DFT results

rVV10 predicts that AlN (space group Fmm2, orthorhombic) has a V/N of 12.7 A^3/atom. In the lab, AlN (P63mc) shows a volume of 10.43 Å³/atom (diffraction). HSE predicts that CrAs2 (space group Pnn2, orthorhombic) (at a pressure of 2.5 GPa) has a maximum local spin moment of 2.941 μB. HSE06+D3(BJ) gives HfPt2S3Se3 (space group P3m1) a calculated E_gap of 0.89 eV. r²SCAN predicts that tetragonal TlSe (remark: without LO-TO splitting) has a highest phonon wavenumber at q = 0 (without LO–TO splitting) of 194 cm-1. r²SCAN predicts that nickeline (NiAs) (space group P63/mmc) (+1.5% biaxial strain in the (10-10) plane) has a lowest q = 0 optical phonon frequency ν_opt (minus sign if imaginary) of 111.1 cm-1. r²SCAN predicts that AgCNSe (space group Pnnm, orthorhombic) (biaxially strained by -2.4% in the (010) plane) has an effective mass of electrons of 0.63 m_0. CHGNet 0.3.0 (machine-learned potential) predicts that K2UO4 (space group I4/mmm, tetragonal) has a V/N of 18.2 A^3/atom. Measurements on it find a volume of 17.62 Å³/atom (diffraction). MACE-MPA-0 (machine-learned potential) gives Ca2PtSn (space group Cmc2_1, orthorhombic) a V/N of 25.2 A^3/atom. rev-vdW-DF2+SOC gives Cu2Sb-type MnAlGe (space group P4/nmm, tetragonal) (uniaxial [100] strain of -1%) a DOS near EF (about ±0.2 eV) of 0.553 states/eV per atom, a maximum local spin moment of 1.750 μB and a largest orbital moment magnitude on any atom of 0.021 μB. Measurements on unstrained MnAlGe (Cu2Sb type, P4/nmm) find an ordered moment of 1.7 μB (for Mn, M(I) site). PET-OMat-S (machine-learned potential) predicts that CdZnSnSe4 (space group I-4, tetragonal) has a bulk modulus B0 of 28 GPa. r²SCAN+D4 predicts that delafossite LaCuO2 (space group R-3m) (+0.8% biaxial strain in the (10-10) plane) has a V/N of 18.1 A^3/atom. As measured, unstrained LaCuO2 (R-3m) has a volume of 18.10 Å³/atom (diffraction). PBEsol+U gives CsMnBr3 (space group Pm-3m, cubic) a net spin moment of 0.00 μ_B/atom.